monoclinic Pt2SnHfSe8 [P2/m], Cr-for-Pt substitution (Cr_Pt) (site 2 of 2), substituted fraction x = 1/4 | DFT-LDA (remark: doubtful: the moment doesn't fit the electron count, so bands are partly filled on this k-mesh) | M_tot per cell 2.54 μ_B | maximum site-projected spin moment 2.651 μ_B
IrCo2Al3 [P4/mmm], neutral Ir-on-Al antisite (next to 6 Al and 8 Co), 24-atom cell | HSE06 hybrid DFT | density of states within about 0.4 eV of the Fermi energy 0.221 states/eV per atom | spin polarisation near the Fermi level 7.21 % | M_tot per cell 9.029 μ_B | maximum site-projected spin moment 1.314 μ_B
cubic Yb4As3 [I-43d] | r2SCAN meta-GGA | lattice parameter along the a axis 8.768 angstrom [measured: a = 8.789 Å]
tetragonal Cu3NiPt2 [I4_1/amd], (001) face, film 22.0 angstroms in thickness | optPBE-vdW | density of states within about 0.2 eV of the Fermi energy 0.922 states/eV per atom
tetragonal AgKC2 [P4_2/mmc] | HSE06 hybrid DFT | computed band gap 3.65 eV
CaZrO3 [R3c] | rigid-ion Morse (force field) | volume 13.3 Å3/atom [measured: CaZrO3 (Pm-3m): volume 12.99 Å³/atom (diffraction)]
Hf2CSe MAX phase, (11-20) face, film 8.5 angstroms in thickness | PET-MAD-S 1.6 (machine-learned potential) | surface formation energy 2.18 J/m^2
monoclinic CuPdTe4 [P2/m], P-for-Te substitution (P_Te) (next to 1 Cu and 2 Pd), substituted fraction x = 1/32 | MACE-MPA-0 (machine-learned potential) | ΔE_sub 0.77 eV
Sr4Pt2Cu6PbAs7 [Cm], middle pair | HSE12s (remark: doubtful: it includes the strain energy of another functional's geometry) | pair binding energy (negative = bound) 0.094 eV
tetragonal Al2Rh4FeMn [P4/mmm], Ag-for-Rh substitution (Ag_Rh), substituted fraction x = 1/16 | SCAN+rVV10 | density of states within about 0.4 eV of the Fermi energy 0.272 states/eV per atom | spin polarisation near the Fermi level -6.21 % | M_tot per cell 35.68 μ_B | maximum site-projected spin moment 3.934 μ_B
L12 Pd3V, Pb-for-vanadium substitution (Pb_V), substituted fraction x = 1/8 | HSE06 hybrid DFT (remark: not the ground state; doubtful: it includes the strain energy of another functional's geometry) | ΔE_sub -1.43 eV
orthorhombic InMg2SbN4 [Pmn2_1], Bi-for-Sb substitution (Bi_Sb), substituted fraction x = 1/4 | r2SCAN+D3(BJ) | ΔE_sub 2.03 eV
SrAuAs [I41md], (110) surface, 12.4 Å film | BEEF-vdW (remark: doubtful: it includes the strain energy of another functional's geometry) | surface formation energy 0.54 J/m^2
hexagonal GaPtCa [P-6m2], neutral antisite Ga on the Ca sublattice (Ga_Ca), 36-atom simulation cell | r2SCAN+SOC | density of states within about 0.4 eV of the Fermi energy 0.502 states/eV per atom
tetragonal Rh2LaP2 [I4/mmm] | HISS | density of states within about 0.2 eV of the Fermi energy 0.264 states/eV per atom
tetragonal In2ZnTi9 [P4/mmm], neutral antisite Zn on the In sublattice (Zn_In), 24-atom supercell, referenced to the pure elements | DFT (PBEsol) | defect formation energy 0.22 eV